{"formula": "SrAl2PbO6", "sg": "P4/mmm, no. 123", "case": "at 1.5 GPa", "xc": "DFT (r2SCAN)", "volume [Å³/atom]": 10.6}
{"formula": "NiAs-type barium oxide", "expt.": "BaO (NaCl type, Fm-3m): smallest direct gap 3.98 eV (single crystal, 2 K, direct gap at X point)", "xc": "PBE0+SOC", "calculated smallest direct gap [eV]": 4.559}
{"formula": "AuCu3In4", "sg": "P3m1, no. 156", "xc": "DFT-LDA", "remark": "doubtful: it includes the strain energy of another functional's geometry", "formation energy [eV/atom]": 0.12}
{"formula": "ordered Ge2.5Si0.5N4", "sg": "I-4, no. 82", "case": "[100]–[001] shear strain: +6.75%", "xc": "HSE06@PBE", "calculated smallest direct gap [eV]": 3.108}
{"formula": "B2NP", "sg": "P-4m2, no. 115", "xc": "GFN1-xTB (tight binding)", "lowest optical phonon at the zone centre (negative if imaginary) [cm⁻¹]": 387.7}
{"formula": "NbO2", "sg": "C2/m", "expt.": "NbO2 (I41/a): volume 11.72 Å³/atom (diffraction)", "xc": "DFT (PBEsol)", "volume [Å³/atom]": 13.3}
{"formula": "Cs2NaAlCl6", "sg": "Fm-3m, no. 225", "xc": "DFT (PBEsol)", "remark": "without LO-TO splitting", "highest zone-center phonon frequency [cm-1]": 336}
{"formula": "MnNi3", "sg": "P-6m2, no. 187", "expt.": "MnNi3 (Pm-3m): volume 11.60 Å³/atom (diffraction)", "xc": "SevenNet-0 (machine-learned potential)", "volume [Å³/atom]": 10.7}
{"formula": "WMo", "sg": "R-3m", "xc": "DFT (PBEsol)", "density of states within about 0.2 eV of the Fermi level [states/eV per atom]": 0.775}
{"formula": "PtPdGeSi", "sg": "Pm, no. 6", "case": "+3% equibiaxial strain in (010)", "xc": "DFT (PBEsol)", "lattice constant a [Å]": 5.846, "lattice constant b [Å]": 3.409, "lattice constant c [Å]": 6.252, "density [g/cm³]": 10.72, "mean distance to the nearest neighbour [Å]": 2.480, "shortest distance from Pd to its first shell of neighbours [Å]": 2.450}
{"formula": "lithium bismuthate", "sg": "P2_1/c, no. 14", "case": "with the lattice vectors of LiNbO3", "xc": "DFT (PBEsol)", "mean distance to the nearest neighbour [Å]": 1.920, "mean distance from the Bi site to its 6 nearest neighbours [Å]": 2.105}
{"formula": "In2GaAlSb4", "sg": "Pmm2", "case": "+2% uniaxial strain along [010]", "xc": "DFT-LDA", "remark": "doubtful: the gap is so narrow that the bands may be crossed or inverted", "calculated band gap [eV]": 0.04}
{"formula": "MgCdZnO3", "sg": "P3m1, no. 156", "case": "-1% equibiaxial strain in (0001)", "xc": "DFT (PBE)", "mean electron effective mass [m_e]": 0.21}
{"formula": "Ba2PbRuO6", "sg": "C2/m", "xc": "DFT (PBEsol)", "remark": "doubtful: it includes the strain energy of another functional's geometry", "formation energy [eV/atom]": -1.69}
{"formula": "CuAu-ordered GaSb0.5As0.5", "case": "+1.6% equibiaxial strain in (100)", "xc": "AM05", "lowest optical phonon at the zone centre (negative if imaginary) [cm⁻¹]": 62.89}
{"formula": "tungsten sulfoselenide", "case": "sheet", "xc": "LAK", "hole mass (harmonic mean over directions) [m_e]": 0.422}
{"formula": "La2LuAlO6", "sg": "P4/mmm", "xc": "DFT (PBEsol)", "volume [Å³/atom]": 12.8}
{"formula": "hafnium ditelluride", "case": "sheet", "xc": "PBE+SOC", "density of states within about 0.2 eV of the Fermi level [states/eV per atom]": 0.318}
{"formula": "PbBi2TiO6", "sg": "R3, no. 146", "case": "+2% equibiaxial strain in (0001)", "xc": "DFT (r2SCAN)", "volume [Å³/atom]": 15.1}
{"formula": "HfZrN2", "sg": "P4/mmm", "case": "-1% uniaxial strain along [100]", "xc": "LAK", "volume [Å³/atom]": 12.0}
{"formula": "Ni2CoSn", "sg": "F-43m", "xc": "MACE-MPA-0 (machine-learned potential)", "remark": "not the ground state", "lowest optical phonon at the zone centre (negative if imaginary) [cm⁻¹]": 143.1}
{"formula": "CdHgZn2Te4", "sg": "R3m, no. 160", "case": "+0.75% equibiaxial strain in (0001)", "xc": "PET-OMAD-S (machine-learned potential)", "volume [Å³/atom]": 31.5}
{"formula": "Ga3PAs2", "sg": "P3m1, no. 156", "case": "ordered P3m1 structure with 33% unlike-atom pairs", "xc": "PET-OMAD-S (machine-learned potential)", "formation energy [eV/atom]": -0.33}
{"formula": "NbMoS2Se2", "sg": "P3m1", "xc": "PBE+D3(BJ)", "volume [Å³/atom]": 19.2}